Computed values

trigonal Sr2CN2F2 [P-3m1], -0.5% uniaxial strain along [1-100]
functional: WC
ΔE vs. the undeformed cell: 0.103 meV/atom
uniaxial stress (+ tensile, − compressive): -0.349 GPa

monoclinic indium disilicate (In2Si2O7) [C2/m]
functional: SevenNet-l3i5 (machine-learned potential)
volume: 12.4 Å³ per atom
experiment: volume = 11.89 Å³/atom (300 K, diffraction)